| Compound | Symmetry | System | observed | Theory | Remark | Result |
|---|---|---|---|---|---|---|
| rock-salt CaO | Fm-3m | - | thermal conductivity 30 W/(m K) (300 K) | PET-OMat-S (machine-learned potential) | - | mean κ_lat (T = 300 K) 20.85 W/m-K; isotopically pure lattice thermal conductivity κ_pure at 300 K, averaged over x, y and z 21.51 W/m-K |
| cubic boron arsenide | - | -3% equibiaxial strain in (001) | unstrained BAs (F-43m): thermal conductivity 1320 W/(m K) (295 K); unstrained BAs (cubic, F-43m): thermal conductivity 1300 W/(m K); unstrained BAs (zincblende, F-43m): thermal conductivity 1300 W/(m K) (single crystal, 298 K, nearly defect-free) | PET-OMat-S+D3(BJ) (machine-learned potential) | - | mean κ_lat (T = 300 K) 1086 W/m-K; κ_ph(300 K) perpendicular to the c axis 1075 W/m-K; lattice thermal conductivity κ_L along c at 300 K 1106 W/m-K; isotopically pure lattice thermal conductivity κ_pure at 300 K, averaged over x, y and z 1211 W/m-K |
| rock salt calcium selenide | - | - | - | PET-MAD-S 1.6 (machine-learned potential) | - | mean κ_lat (T = 300 K) 14.74 W/m-K; isotopically pure lattice thermal conductivity κ_pure at 300 K, averaged over x, y and z 15.95 W/m-K |
| NaCl-type barium selenide | - | - | - | PET-MAD-S 1.6 (machine-learned potential) | - | mean κ_lat (T = 300 K) 9.258 W/m-K; isotopically pure lattice thermal conductivity κ_pure at 300 K, averaged over x, y and z 9.519 W/m-K |
| 3R-copper gallium oxide | - | +2.4% equibiaxial strain in (0001) | - | PET-OMat-S (machine-learned potential) | - | mean κ_lat (T = 300 K) 13.96 W/m-K; κ_ph(300 K) perpendicular to the c axis 9.428 W/m-K; lattice thermal conductivity κ_L along c at 300 K 23.04 W/m-K; isotopically pure lattice thermal conductivity κ_pure at 300 K, averaged over x, y and z 14.12 W/m-K |
| Al4SbP3 | P-43m | - | - | PET-MAD-S 1.6+D3(BJ) (machine-learned potential) | - | mean κ_lat (T = 300 K) 43.51 W/m-K; isotopically pure lattice thermal conductivity κ_pure at 300 K, averaged over x, y and z 44.61 W/m-K |
| Ga2AlAs3 (gallium aluminum arsenide) | I-4m2, #119 | uniaxial strain ε = +2.25% along [100] | - | PET-MAD-S 1.6 (machine-learned potential) | - | mean κ_lat (T = 300 K) 31.97 W/m-K; κ_ph(300 K) perpendicular to the c axis 36.25 W/m-K; lattice thermal conductivity κ_L along c at 300 K 23.42 W/m-K; isotopically pure lattice thermal conductivity κ_pure at 300 K, averaged over x, y and z 32.54 W/m-K |
| B3 beryllium telluride | - | pressure: 2 GPa | - | PET-OMAD-S+D3(BJ) (machine-learned potential) | - | mean κ_lat (T = 300 K) 105.9 W/m-K; isotopically pure lattice thermal conductivity κ_pure at 300 K, averaged over x, y and z 173.1 W/m-K |
| ScInN2 | P4/mmm | -2% biaxial strain in the (001) plane | - | PET-OMat-S (machine-learned potential) | doubtful | mean κ_lat (T = 300 K) 14.32 W/m-K; κ_ph(300 K) perpendicular to the c axis 16.86 W/m-K; lattice thermal conductivity κ_L along c at 300 K 9.248 W/m-K; isotopically pure lattice thermal conductivity κ_pure at 300 K, averaged over x, y and z 14.34 W/m-K |
| B3 beryllium sulfide | - | - | - | PBEsol | - | mean κ_lat (T = 300 K) 182.5 W/m-K; isotopically pure lattice thermal conductivity κ_pure at 300 K, averaged over x, y and z 202.1 W/m-K |
| MgZn3S4 | I-42m | - | - | PET-MAD-S 1.6 (machine-learned potential) | - | mean κ_lat (T = 300 K) 20.66 W/m-K; κ_ph(300 K) perpendicular to the c axis 21.00 W/m-K; lattice thermal conductivity κ_L along c at 300 K 19.99 W/m-K; isotopically pure lattice thermal conductivity κ_pure at 300 K, averaged over x, y and z 21.58 W/m-K |
| GaAl2As3 (gallium aluminum arsenide) | I-4m2, #119 | - | - | PET-OMAD-S (machine-learned potential) | - | mean κ_lat (T = 300 K) 32.80 W/m-K; κ_ph(300 K) perpendicular to the c axis 35.77 W/m-K; isotopically pure lattice thermal conductivity κ_pure at 300 K, averaged over x, y and z 33.09 W/m-K |
| B6O | R-3m | -2% biaxial strain in the (0001) plane | - | PET-OMAD-S (machine-learned potential) | - | mean κ_lat (T = 300 K) 224.3 W/m-K; κ_ph(300 K) perpendicular to the c axis 241.4 W/m-K; lattice thermal conductivity κ_L along c at 300 K 190.1 W/m-K; isotopically pure lattice thermal conductivity κ_pure at 300 K, averaged over x, y and z 263.7 W/m-K |
| zinc blende aluminum phosphide | F-43m, #216 | - | thermal conductivity 90 W/(m K) (zincblende, 298 K) | PET-OMat-S (machine-learned potential) | - | mean κ_lat (T = 300 K) 92.09 W/m-K; isotopically pure lattice thermal conductivity κ_pure at 300 K, averaged over x, y and z 92.09 W/m-K |
| BaCd2P2 | P-3m1 | - | - | PET-OMat-S (machine-learned potential) | - | mean κ_lat (T = 300 K) 3.612 W/m-K; κ_ph(300 K) perpendicular to the c axis 3.812 W/m-K; lattice thermal conductivity κ_L along c at 300 K 3.212 W/m-K; isotopically pure lattice thermal conductivity κ_pure at 300 K, averaged over x, y and z 3.710 W/m-K |
| beta-beryllium oxide | - | - | BeO (P63mc): thermal conductivity 220 W/(m K) (ceramic, 99.5% BeO), thermal conductivity 250 W/(m K) (substrate); BeO (bromellite, P63mc): thermal conductivity 370 W/(m K) (in the basal plane) | PET-OMAD-S (machine-learned potential) | - | mean κ_lat (T = 300 K) 181.6 W/m-K; κ_ph(300 K) perpendicular to the c axis 146.9 W/m-K; lattice thermal conductivity κ_L along c at 300 K 250.8 W/m-K; isotopically pure lattice thermal conductivity κ_pure at 300 K, averaged over x, y and z 183.0 W/m-K |
| LiF | Fm-3m | - | thermal conductivity 14.2 W/(m K) (295 K, experimental value quoted from Sirdeshmukh's Alkali Halides handbook) | PET-MAD-S 1.6+D3(BJ) (machine-learned potential) | - | mean κ_lat (T = 300 K) 17.87 W/m-K; isotopically pure lattice thermal conductivity κ_pure at 300 K, averaged over x, y and z 18.01 W/m-K |
| zinc blende silicon carbide | - | uniaxial strain ε = +1% along [110] | unstrained SiC (β (3C), F-43m): thermal conductivity 490 W/(m K) (single crystal, 300 K) | PET-MAD-S 1.6 (machine-learned potential) | - | mean κ_lat (T = 300 K) 456.0 W/m-K; isotopically pure lattice thermal conductivity κ_pure at 300 K, averaged over x, y and z 518.0 W/m-K |
| OsSe2 | Pnnm | - | - | PET-OMat-S+D3(BJ) (machine-learned potential) | - | mean κ_lat (T = 300 K) 31.14 W/m-K; isotopically pure lattice thermal conductivity κ_pure at 300 K, averaged over x, y and z 33.60 W/m-K |
| SrMg2Sb2 (strontium magnesium antimonide) | P-3m1, #164 | -1% equibiaxial strain in (0001) | - | PET-OMat-S+D3(BJ) (machine-learned potential) | - | mean κ_lat (T = 300 K) 6.946 W/m-K; κ_ph(300 K) perpendicular to the c axis 6.880 W/m-K; lattice thermal conductivity κ_L along c at 300 K 7.077 W/m-K; isotopically pure lattice thermal conductivity κ_pure at 300 K, averaged over x, y and z 7.040 W/m-K |
| aluminum arsenide (AlAs) | - | -1% equibiaxial strain in (111) | unstrained AlAs (F-43m): thermal conductivity 0.91 W/(cm K); unstrained AlAs (zincblende, F-43m): thermal conductivity 0.91 W/(cm K) (300 K), thermal conductivity 80 W/(m K) | PET-MAD-S 1.6+D3(BJ) (machine-learned potential) | - | mean κ_lat (T = 300 K) 90.48 W/m-K; κ_ph(300 K) perpendicular to the c axis 89.91 W/m-K; lattice thermal conductivity κ_L along c at 300 K 91.63 W/m-K; isotopically pure lattice thermal conductivity κ_pure at 300 K, averaged over x, y and z 90.48 W/m-K |
| zinc telluride (ZnTe) | R3m, #160 | - | ZnTe (F-43m): thermal conductivity 0.18 W/(cm K) (300 K, lattice part), thermal conductivity 18 W/(m K) (300 K); ZnTe (cubic, F-43m): thermal conductivity 0.18 W/(cm K) (300 K) | PBEsol | - | mean κ_lat (T = 300 K) 23.17 W/m-K; κ_ph(300 K) perpendicular to the c axis 22.76 W/m-K; lattice thermal conductivity κ_L along c at 300 K 24.00 W/m-K; isotopically pure lattice thermal conductivity κ_pure at 300 K, averaged over x, y and z 24.52 W/m-K |
| beta-cristobalite SiO2 | I-42d | +2% uniaxial strain along [001] | unstrained SiO2 (P3121): thermal conductivity 6.21 W/(m K) (single crystal, in the basal plane, 300 K, TPRC recommended value from compiled measurements); unstrained SiO2 (amorphous, fused silica): thermal conductivity 1.4 W/(m K) (bulk); unstrained SiO2 (phase not stated): thermal conductivity 10.7 W/(m K) (single crystal, along c, 323 K) | PET-OMAD-S+D3(BJ) (machine-learned potential) | - | mean κ_lat (T = 300 K) 14.95 W/m-K; κ_ph(300 K) perpendicular to the c axis 15.23 W/m-K; lattice thermal conductivity κ_L along c at 300 K 14.38 W/m-K; isotopically pure lattice thermal conductivity κ_pure at 300 K, averaged over x, y and z 14.97 W/m-K |
| beta-SrCN2 | R-3m | +1.6% biaxial strain in the (0001) plane | - | PET-OMAD-S (machine-learned potential) | - | mean κ_lat (T = 300 K) 7.959 W/m-K; κ_ph(300 K) perpendicular to the c axis 7.977 W/m-K; lattice thermal conductivity κ_L along c at 300 K 7.923 W/m-K; isotopically pure lattice thermal conductivity κ_pure at 300 K, averaged over x, y and z 7.988 W/m-K |